We ran r²SCAN on the (10-11) surface of Ta6Ru7 (R-3m) (13.1 Å slab) and found that its calculated bandgap is 0.00 eV.
We ran PET-MAD-S 1.6 (machine-learned potential) on Pd substituting for Si in 1T-SiTe2 (P-3m1) (1 in 9) (remark: doubtful: it includes the strain energy of another functional's geometry) and found that its ΔE_sub is -1.13 eV.
When the (11-20) surface of potassium dichloroiodate(I) (KICl2) (P63/mmc) (10.0 Å slab) is calculated with LDA, the electron affinity (EA) is 4.05 eV.
When Al3GaSi2O10 (Cm) is calculated with PBEsol (remark: doubtful: two programs disagree under PBEsol), the hole eff. mass (directional harmonic avg.) is 2.248 m_e.
We ran PBEsol on a neutral Ar interstitial in H6Cu3NiO6Cl2 (R-3m) (36-atom cell) and found that its maximum host-atom displacement Δr_max is 1.185 angstrom.
We ran GAM on an Y-on-La substitution (Y_La) in NaCaLaF6 (P3) (1 out of 6) (remark: doubtful: it includes the strain energy of another functional's geometry) and found that its ΔE_sub is 0.23 eV.
We ran LDA+U+SOC on the (0001) surface of plutonium trichloride (PuCl3) (P63/m) (8.3 Å slab) (remark: doubtful: it includes the strain energy of another functional's geometry) and found that its surface energy σ is 0.56 J/m^2.
We ran HSE06 on an Ir-on-Si substitution (Ir_Si) in scheelite-type zirconium orthosilicate (x_Ir = 12.5%) (remark: doubtful) and found that its calculated maximum bandgap in the neighbourhood of the Fermi energy is 1.799 eV. As measured, undoped ZrSiO4 (I41/amd) has a band gap of 7.1 eV (estimate from synchrotron-excited luminescence spectra).
When neutral antisite In on the Pd sublattice (In_Pd) in PdNiCuIn2 (P3m1) (30 atoms per supercell) is calculated with HSE06, the DOS near E_F (about ±0.4 eV) is 0.359 states/eV per atom.
We ran PBEsol on a neutral Cd vacancy (V_Cd) in BeCdSe2 (P-4m2) (32 atoms per supercell) (remark: doubtful: the moment doesn't fit the electron count, so bands are partly filled on this k-mesh) and found that its net spin magnetic moment per cell is 1.548 μB and its largest local magnetic moment (spin contribution) is 0.172 μB.
When Zr4Au4AlGa3 (P-43m) is calculated with PBEsol, the V/N is 20.2 Å3/atom.
When a sheet of Mo2STe3 (C2/m) (1 layer) is calculated with GW (G0W0@PBEsol), the calculated E_g^dir is 1.794 eV.